Calculated properties

A neutral Zr vacancy in tetragonal ZrOS (P4/nmm) (24-atom cell) was studied in vdW-DF-cx (remark: doubtful: the moment doesn't fit the electron count, so bands are partly filled on this k-mesh), where its theoretical largest gap near E<sub>F</sub> equals 1.431 eV and its theoretical energy of the lowest unoccupied state relative to the highest occupied state equals 0.000 eV. The neutral point defect V<sub>O</sub> (site 3 of 5) in PbBAsO<sub>5</sub> (No. 144) (supercell of 24 atoms) was studied in HSE06, where its theoretical largest gap near E<sub>F</sub> equals 4.762 eV and its theoretical energy of the lowest unoccupied state relative to the highest occupied state equals 4.762 eV. A freestanding sheet of GaSF was studied in HISS, where its theoretical largest gap near E<sub>F</sub> equals 5.649 eV and its theoretical energy of the lowest unoccupied state relative to the highest occupied state equals 5.649 eV. Within HSE06, a neutral O interstitial in In5P3AsSb (Cm) (30-atom cell) is found to have a theoretical largest gap near E<sub>F</sub> of 0.785 eV and a theoretical energy of the lowest unoccupied state relative to the highest occupied state of 0.785 eV. hexagonal diamond Si was studied in HSE06, where its theoretical largest gap near E<sub>F</sub> equals 1.036 eV and its theoretical energy of the lowest unoccupied state relative to the highest occupied state equals 1.036 eV. In the lab, Si (P63/mmc) shows a band gap of 1.2 eV (4-layer polytype, optical transmission). Within r2SCAN+D3(BJ), Ti substituting for Si in CuSiO3 (Pmma) (12.5% Ti) (remark: not the ground state) is found to have a theoretical largest gap near E<sub>F</sub> of 1.344 eV and a theoretical energy of the lowest unoccupied state relative to the highest occupied state of 1.344 eV. In experiments on undoped CuSiO3 (dehydrated dioptase, R-3), the band gap is 3.52 eV (powder, 300 K, UV-VIS reflectance). Within HSE06, wurtzite InAs is found to have a theoretical largest gap near E<sub>F</sub> of 0.408 eV and a theoretical energy of the lowest unoccupied state relative to the highest occupied state of 0.408 eV. Experiment gives InAs (wurtzite, P63mc) a band gap of 0.44 eV (nanostructure, 300 K, polarized photocurrent spectroscopy). Within HSE06, the point defect Cl<sub>Te</sub> (site 6 of 7) in Mg<sub>2</sub>Cd<sub>5</sub>Te<sub>7</sub> (No. 160) (substitution level 1/21) is found to have a theoretical largest gap near E<sub>F</sub> of 1.219 eV and a theoretical energy of the lowest unoccupied state relative to the highest occupied state of 0.000 eV. The neutral point defect V<sub>O</sub> (next to 2 Mg and 4 Zn) in ordered Mg<sub>0.25</sub>Zn<sub>0.75</sub>O (No. 11) (supercell of 32 atoms) was studied in r2SCAN+D4, where its theoretical largest gap near E<sub>F</sub> equals 1.439 eV and its theoretical energy of the lowest unoccupied state relative to the highest occupied state equals 1.439 eV. In experiments on Mg0.25Zn0.75O (alloy, P63mc), the band gap is 3.83 eV (film, optical absorption). The neutral point defect V<sub>Sc</sub> (site 2 of 2) in ScAuOSe (No. 4) (supercell of 32 atoms) was studied in HSE06 (remark: doubtful), where its theoretical largest gap near E<sub>F</sub> equals 0.261 eV, its total spin moment m<sub>s</sub> of the cell equals 0.000 μ_B and its maximum atom-resolved spin moment equals 0.000 μ_B. AgAlO2 (Pna21) was studied in r2SCAN0, where its theoretical largest gap near E<sub>F</sub> equals 3.466 eV and its theoretical energy of the lowest unoccupied state relative to the highest occupied state equals 3.466 eV. Experimentally, it has a band gap of 2.95 eV (orthorhombic β). Within GW (G₀W₀@r2SCAN), the neutral point defect V<sub>O</sub> in anatase-type TaNO (supercell of 30 atoms) is found to have a theoretical largest gap near E<sub>F</sub> of 1.484 eV and a theoretical energy of the lowest unoccupied state relative to the highest occupied state of 0.878 eV. Experiment gives undoped TaNO (P21/c) a band gap of 2.25 eV (powder, optical). The neutral point defect V<sub>At</sub> in a sheet of LaOAt (supercell of 24 atoms) was studied in HSE06, where its theoretical largest gap near E<sub>F</sub> equals 2.442 eV, its theoretical energy of the lowest unoccupied state relative to the highest occupied state equals 0.667 eV, its total spin moment m<sub>s</sub> of the cell equals 1 μ_B and its maximum atom-resolved spin moment equals 0.041 μ_B. Within PBEsol, Pb substituting for Sb in a sheet of SbSeO (1 in 10) is found to have a theoretical largest gap near E<sub>F</sub> of 0.997 eV and a theoretical energy of the lowest unoccupied state relative to the highest occupied state of 0.000 eV. Within r2SCAN-L, Cu2CdGeS3Se (Cm) is found to have a theoretical largest gap near E<sub>F</sub> of 0.464 eV and a theoretical energy of the lowest unoccupied state relative to the highest occupied state of 0.464 eV. Within r²SCAN, the neutral point defect F<sub>i</sub> in MgPbSe<sub>2</sub> (No. 2) (supercell of 32 atoms) is found to have a theoretical largest gap near E<sub>F</sub> of 1.357 eV and a theoretical energy of the lowest unoccupied state relative to the highest occupied state of 0.000 eV. Within HSE06, InGa<sub>6</sub>P<sub>4</sub>As<sub>3</sub> (No. 8) is found to have a theoretical largest gap near E<sub>F</sub> of 1.677 eV and a theoretical energy of the lowest unoccupied state relative to the highest occupied state of 1.677 eV. The point defect Au<sub>Mg</sub> (site 2 of 3) in Mg<sub>3</sub>MoO<sub>6</sub> (No. 146) (with 16.7% gold) was studied in r²SCAN, where its theoretical largest gap near E<sub>F</sub> equals 0.799 eV and its theoretical energy of the lowest unoccupied state relative to the highest occupied state equals 0.487 eV. Within r²SCAN, the neutral point defect V<sub>I</sub> (site 2 of 2) in Rb<sub>4</sub>AuI<sub>2</sub>Cl (No. 10) (supercell of 32 atoms) is found to have a theoretical largest gap near E<sub>F</sub> of 2.961 eV and a theoretical energy of the lowest unoccupied state relative to the highest occupied state of 0.236 eV. Within HSE06, ordered Mg<sub>0.4</sub>Cd<sub>0.6</sub>Te (No. 8) is found to have a theoretical largest gap near E<sub>F</sub> of 2.125 eV and a theoretical energy of the lowest unoccupied state relative to the highest occupied state of 2.125 eV. Experiment gives Mg0.4Cd0.6Te (alloy, F-43m) a band gap of 2.35 eV (film, 5 K). Within HSE06, ordered Cs<sub>2.5</sub>K<sub>0.5</sub>Bi (No. 187) is found to have a theoretical largest gap near E<sub>F</sub> of 0.228 eV and a theoretical energy of the lowest unoccupied state relative to the highest occupied state of 0.228 eV. anticotunnite Li<sub>2</sub>O was studied in DD-RSH-CAM, where its theoretical largest gap near E<sub>F</sub> equals 9.706 eV and its theoretical energy of the lowest unoccupied state relative to the highest occupied state equals 9.706 eV. In experiments on Li2O (Fm-3m), the band gap is 8.0 eV. LiRuBi<sub>2</sub>O<sub>6</sub> (No. 146) was studied in N12-SX (remark: not the ground state), where its theoretical largest gap near E<sub>F</sub> equals 1.410 eV, its theoretical energy of the lowest unoccupied state relative to the highest occupied state equals 1.410 eV and its maximum atom-resolved spin moment equals 2.010 μ_B. The neutral point defect Hg<sub>Zr</sub> in ZrHgS<sub>2</sub> (No. 166) (supercell of 28 atoms) was studied in optB88-vdW, where its theoretical largest gap near E<sub>F</sub> equals 0.397 eV and its theoretical energy of the lowest unoccupied state relative to the highest occupied state equals 0.397 eV. Within HSE06, MgBeSe<sub>2</sub> (No. 122) is found to have a theoretical largest gap near E<sub>F</sub> of 3.679 eV and a theoretical energy of the lowest unoccupied state relative to the highest occupied state of 3.679 eV. Within HSE06, the neutral point defect V<sub>Ga</sub> (site 2 of 5) in Ga<sub>5</sub>Al<sub>2</sub>As<sub>2</sub>Sb<sub>5</sub> (No. 1) (supercell of 28 atoms) is found to have a theoretical largest gap near E<sub>F</sub> of 0.686 eV and a theoretical energy of the lowest unoccupied state relative to the highest occupied state of 0.000 eV. Within PBE0-1/3+SOC, MgPbSnS<sub>3</sub> (No. 156) is found to have a theoretical largest gap near E<sub>F</sub> of 1.334 eV and a theoretical energy of the lowest unoccupied state relative to the highest occupied state of 1.334 eV. Zn substituting for Cd (3-fold site) in Cd2InSbO6 (R3) (1 in 6) was studied in GW (G₀W₀@PBE), where its theoretical largest gap near E<sub>F</sub> equals 1.954 eV and its theoretical energy of the lowest unoccupied state relative to the highest occupied state equals 1.954 eV. Within HSE06, the point defect Cs<sub>K</sub> in KCNSe (No. 14) (substitution level 1/8) is found to have a theoretical largest gap near E<sub>F</sub> of 4.687 eV and a theoretical energy of the lowest unoccupied state relative to the highest occupied state of 4.687 eV. LiTlSSe (No. 24) was studied in PBEsol, where its theoretical largest gap near E<sub>F</sub> equals 1.006 eV and its theoretical energy of the lowest unoccupied state relative to the highest occupied state equals 1.006 eV. Within TM, Ca4IrO6 (R-3c) is found to have a theoretical largest gap near E<sub>F</sub> of 2.543 eV and a theoretical energy of the lowest unoccupied state relative to the highest occupied state of 0.000 eV. α-MoO<sub>3</sub> was studied in HSE06, where its theoretical largest gap near E<sub>F</sub> equals 3.076 eV and its theoretical energy of the lowest unoccupied state relative to the highest occupied state equals 3.076 eV. In the lab, it shows a band gap of 2.9 eV.